Formula & Space group & Case & Functional & Remark & Result & lab value \\
\hline
PtNi5 & P4/mmm, tetragonal & - & r²SCAN & - & magnetic moment 0.7 μ_B/atom & - \\
HgSnBi2 & I-42d, tetragonal & - & PET-OMat-S (machine-learned potential) & - & C44 15.19 GPa; ν_VRH 0.349; longitudinal wave velocity of the polycrystalline aggregate 2.423 km/s; transverse elastic wave velocity in the polycrystal 1.168 km/s; Debye temperature (elastic) 114.0 K & - \\
PdSi2P3 & Imm2, orthorhombic & with the lattice vectors of NiSi2P3 & r²SCAN & - & mean NN distance 2.210 Å; mean distance between the palladium site and the 4 closest atoms 2.289 Å & - \\
Be3Hg2ZnS6 & P3m1, trigonal & -2.4% biaxial strain parallel to (0001) & GGA-PBEsol & - & volume 18 Å3/atom & - \\
Cd3WN4 & I-42m, tetragonal & - & PET-OMAD-S (machine-learned potential) & - & lowest zone-center optical phonon frequency (negative if imaginary) 85.13 cm-1; κ_l,avg (300 K) 13.00 W/m-K; lattice thermal conductivity perpendicular to the c axis at room temperature 13.38 W/m-K; c-axis phonon thermal conductivity κ_ph at room temperature 12.24 W/m-K; average lattice thermal conductivity of the isotopically pure crystal at room temperature 13.31 W/m-K & - \\
SnZnS2 & R3m, rhombohedral & - & HSE & - & m_e* 0.49 m_0 & - \\
In2SnSe4 & C2/m, monoclinic & - & PET-OMAD-S (machine-learned potential) & - & enthalpy of formation -0.5 eV/atom & - \\
ordered Ba0.25Sr0.5Ca0.25Se0.25S0.75 & Pm, monoclinic & - & PET-OMat-S (machine-learned potential) & - & incompressibility 46 GPa & - \\
Cu2CdSnS2Te2 & Fmm2 & at 2 GPa & AM05 & - & density of states N(E) averaged over approximately E_F ± 0.2 eV 0.063 states/eV per atom & - \\
Rb2Ca2SbBi & P4mm, tetragonal & uniaxial strain ε = +3% along [100] & r²SCAN+D4 & - & lowest zone-center optical phonon frequency (negative if imaginary) 41.14 cm-1; one-third of the trace of the high-frequency dielectric tensor 5.776; polarization-averaged long-wavelength refractive index 2.403 & - \\
RhCu7 & P4/mmm & - & PET-OMAD-S (machine-learned potential) & - & Hill-averaged shear modulus G_H 53.35 GPa; E_Hill 144.4 GPa; C11 199.2 GPa; C12 144.0 GPa; C13 148.4 GPa; C33 193.3 GPa & - \\
TlInZnSiTe4 & I222, orthorhombic & uniaxial strain ε = +0.5% along [100] & GGA-PBEsol & - & volume 29 Å3/atom & - \\
Pb2CdI6 & P-31m, trigonal & -0.75% biaxial strain parallel to (0001) & PET-OMAD-S+D3(BJ) (machine-learned potential) & without LO-TO splitting & maximum zone-center phonon frequency (no LO-TO splitting) 126 cm-1 & - \\
Y2ZnAlC & P4/mmm, tetragonal & - & TPSS & - & theoretical band gap 0.0 eV & - \\
PdCd & Pnma, orthorhombic & - & TM & - & volume 17 Å3/atom & PdCd (P4/mmm): volume = 16.64 Å³/atom (diffraction) \\
Mg2Cd4S3Se3 & P3m1, trigonal & external pressure of 4.5 GPa & r²SCAN+D3(BJ) & - & one-third of the trace of the high-frequency dielectric tensor 5.170; polarization-averaged long-wavelength refractive index 2.274 & - \\